Computed values

Task: estimate the r²SCAN + SOC result for CB electrons in orthorhombic Ba$_3$Sc(CO$_3$)F$_7$ (space group Cmcm) (remark: The electrons are so heavy that they may hop rather than move in bands, which the calculation assumes).
Answer: Seebeck coefficient at 600 K (doping 1e+18 per cm³) -818 μV/K, Seebeck coefficient at 600 K (doping 1e+19 per cm³) -620 μV/K, Seebeck coefficient at 600 K (doping 1e+20 per cm³) -421 μV/K and Seebeck coefficient at 600 K (doping 1e+21 per cm³) -219 μV/K

Q: What does r²SCAN give for triclinic Lu$_4$Zr$_3$O$_{12}$ (space group P1) (at T = 300 K)?
A: The lattice thermal conductivity (a) is 3.4 W/(m K), the lattice thermal conductivity (b) is 3.1 W/(m K) and the lattice thermal conductivity (c) is 2.9 W/(m K).

Q: What does r²SCAN give for monoclinic SrP$_3$ (space group C2/m) (at T = 300 K)?
A: The lattice thermal conductivity (a) is 2.5 W/(m K), the lattice thermal conductivity (b) is 2.8 W/(m K) and the lattice thermal conductivity (c) is 2.9 W/(m K).

Q: What does r²SCAN give for cubic YbPdH$_3$ (space group Pm$\bar{3}$m)?
A: The mean phonon frequency (Yb) is 80 cm-1, the mean phonon frequency (Pd) is 118 cm-1 and the mean phonon frequency (H) is 811 cm-1.

Task: estimate the r²SCAN + SOC result for hexagonal BaHgSn (space group P6$_3$/mmc) (remark: The undoped crystal's own electrons and holes change the coefficient by 10 μV/K or more up to 10²⁰ per cm³ at 300 K, up to 10²⁰ at 600 K and up to 10²⁰ at 900 K, and the second set's often at heavier doping and lower temperature too. Those values, of which some even have their sign reversed, hang on the overlap, and on giving electrons and holes the same relaxation time. r2SCAN can close a real gap. HSE06 gives these bands no gap).
Answer: undoped conductivity over relaxation time (300 K) 19 ×10¹⁸ per Ω m s, undoped conductivity over relaxation time (600 K) 21 ×10¹⁸ per Ω m s and undoped conductivity over relaxation time (900 K) 25 ×10¹⁸ per Ω m s

Q: What does r²SCAN give for CdSbS2Cl (space group Pnma) (at 300 K)?
A: The frequency below which heat is carried (50%) is 34 cm-1 and the frequency below which heat is carried (90%) is 142 cm-1.

Q: What does r²SCAN give for HfNi4As2 (space group P42/mnm)?
A: The resistivity at 300 K (a) is 59 μΩ cm and the resistivity at 300 K (c) is 35 μΩ cm.

Task: estimate the PBEsol+U result for Sr2CeIrO6 (space group P21/c).
Answer: strongest infrared line 530 cm-1, strongest infrared line's intensity 2020 km/mol, total infrared intensity 10969 km/mol and highest polar longitudinal frequency 638 cm-1

Q: What does r²SCAN give for PdGeS (space group Pca21)?
A: The isochoric specific heat at 298 K is 0.321 J/(g K).

Task: estimate the r²SCAN result for Y$_2$Si$_3$O$_3$N$_4$ melilite (at T = 600 K).
Answer: cubic forces at classical thermal displacements percent of harmonic 17, four phonon percent of heat carrying phonons scattering 17 and tunnelling percent of conductivity 37

Q: What does HSE06 + SOC give for free holes in orthorhombic MgHg$_2$Te$_3$ (space group Cmc2$_1$)?
A: The Seebeck coefficient at 600 K (doping 1e+18 per cm³) is 557 μV/K, the Seebeck coefficient at 600 K (doping 1e+19 per cm³) is 362 μV/K, the Seebeck coefficient at 600 K (doping 1e+20 per cm³) is 183 μV/K and the Seebeck coefficient at 600 K (doping 1e+21 per cm³) is 55 μV/K.

Task: estimate the r²SCAN result for rhombohedral Ba$_3$LaRhO$_6$ (space group R$\bar{3}$c).
Answer: rms displacement along one axis at 298 K (Ba) 0.082 Å, rms displacement along one axis at 298 K (La) 0.072 Å, rms displacement along one axis at 298 K (Rh) 0.063 Å and rms displacement along one axis at 298 K (O) 0.089 Å

Q: What does HSE06 + SOC give for electrons in Cu6SnWS8 (space group F-43m)?
A: The highest power factor over relaxation time (with a coefficient of at least 100 microvolt per K, 300 K) is 2.0 ×10¹⁰ W/(m K² s) and the highest power factor over relaxation time (with a coefficient of at least 100 microvolt per K, 600 K) is 11 ×10¹⁰ W/(m K² s).

Q: What does r²SCAN give for orthorhombic CsPuTeO$_6$ (space group Imma)?
A: The rms displacement along one axis at 0 K (Cs) is 0.056 Å, the rms displacement along one axis at 0 K (Pu) is 0.026 Å, the rms displacement along one axis at 0 K (Te) is 0.029 Å and the rms displacement along one axis at 0 K (O) is 0.062 Å.

Q: What does r²SCAN give for trigonal LaAlIrO$_6$ (space group P$\bar{3}$1c)?
A: The mean on site force constant (La) is 130 N/m, the mean on site force constant (Al) is 282 N/m, the mean on site force constant (Ir) is 777 N/m and the mean on site force constant (O) is 224 N/m.

Task: estimate the r²SCAN result for hexagonal ScCd$_3$ (space group P6$_3$/mmc).
Answer: highest phonon energy 26 meV

Q: What does r²SCAN + SOC give for CdZn4Te4Se (space group Imm2)?
A: The undoped Seebeck coefficient (900 K) is -499 μV/K.

Task: estimate the r²SCAN+rVV10 result for YSiTe3 (space group P-31m) (at 300 K).
Answer: lattice thermal conductivity (a) 4.5 W/(m K), lattice thermal conductivity (b) 4.5 W/(m K) and lattice thermal conductivity (c) 1.1 W/(m K)

Task: estimate the r²SCAN result for zincblende beryllium sulfide (space group F$\bar{4}$3m).
Answer: mean static permittivity 7.1, mean polar phonon 83 meV and mean phonon 50 meV

Task: estimate the r²SCAN result for hexagonal LaCuSn (space group P6$_3$/mmc).
Answer: plasma energy 2.0 eV, root mean square Fermi speed 0.49 ×10⁶ m/s, coupling weighted logarithmic mean phonon energy 11 meV, coupling weighted root mean square phonon energy 13 meV, lambda times mean square phonon energy 19 meV² and phonon energy below which half of lambda lies 11 meV

Q: What does r²SCAN+rVV10 and r²SCAN give for tetragonal CuInSiTe$_4$ (space group I$\bar{4}$) (remark: signs depend on the cell's orientation)?
A: The piezoelectric strain coefficient (d14) is 2.5 pC/N, the piezoelectric strain coefficient (d15) is 2.3 pC/N, the piezoelectric strain coefficient (d31) is 3.1 pC/N and the piezoelectric strain coefficient (d36) is 9.1 pC/N.

Measurements on BaWO4 (scheelite, I41/a) find a highest zone-centre phonon of 926 cm⁻¹ (single crystal, 300 K, Raman scattering).
Task: estimate the r²SCAN result for BaWO4 (space group P21/m) (remark: has imaginary modes; without LO-TO splitting).
Answer: highest zone-center phonon frequency 904 cm⁻¹

Task: estimate the r²SCAN+U and PBEsol+U result for orthorhombic CoFeTa$_4$O$_{12}$ (space group Cmmm).
Answer: static dielectric constant 32.5

Task: estimate the HSE06 + SOC result for free holes in monoclinic K$_2$Mg(CO$_3$)$_2$·4H$_2$O (space group P2$_1$/c) (remark: The holes are so heavy that they may hop rather than move in bands, which the calculation assumes).
Answer: Seebeck coefficient at 600 K (doping 1e+18 per cm³) 856 μV/K, Seebeck coefficient at 600 K (doping 1e+19 per cm³) 657 μV/K, Seebeck coefficient at 600 K (doping 1e+20 per cm³) 459 μV/K and Seebeck coefficient at 600 K (doping 1e+21 per cm³) 257 μV/K